H-LaBO3
functional: DFT-PBE
atomic volume: 13.1 A^3/atom
measured: volume 12.86 Å³/atom (diffraction)

YCl [R-3m, no. 166]
functional: DFT (LDA)
atomic volume: 25.5 A^3/atom

TaW6 [C2/m, no. 12]
functional: EAM (force field)
atomic volume: 16.1 A^3/atom

L12 PtFe3 [Pm-3m, no. 221]
functional: DFT-PBE
atomic volume: 13.0 A^3/atom
measured: volume 12.97 Å³/atom (diffraction)

CrF2 [P21/c, no. 14]
functional: PBE+U
atomic volume: 13.7 A^3/atom
measured: volume 12.96 Å³/atom (diffraction)

half-Heusler LiZnAs
functional: DFT (LDA)
atomic volume: 16.4 A^3/atom

Y4ScInN6 [Cm]
functional: PET-OMAD-S+D3(BJ) (machine-learned potential)
atomic volume: 13.2 A^3/atom

monoclinic LaTaO4
functional: PET-OMat-S (machine-learned potential)
atomic volume: 13.9 A^3/atom
measured: volume 13.63 Å³/atom (diffraction)

Mo2WC3 [R32]
functional: optB86b-vdW
atomic volume: 10.4 A^3/atom

RhAl3 [Pm-3m, no. 221]
functional: MACE-MPA-0 (machine-learned potential)
atomic volume: 14.4 A^3/atom

ordered GaAs0.8Sb0.2 [R3m, no. 160]
functional: MACE-MPA-0 (machine-learned potential)
atomic volume: 24.8 A^3/atom

antiperovskite Ca3NBi [Pm-3m]
functional: r2SCAN+rVV10
atomic volume: 23.3 A^3/atom
measured: volume 23.36 Å³/atom (diffraction)

VMoNi4 [C2/m]
functional: PET-OMat-S (machine-learned potential)
atomic volume: 11.8 A^3/atom

Ba4Se3S [Pm-3m]
functional: PET-OMat-S (machine-learned potential)
atomic volume: 36.5 A^3/atom

HfSnO4 [Pmmm, no. 47]
functional: DFT-PBEsol
atomic volume: 12.3 A^3/atom

Fe2PdCo3Ni3 [P31m]
functional: DFT-PBEsol
atomic volume: 11.1 A^3/atom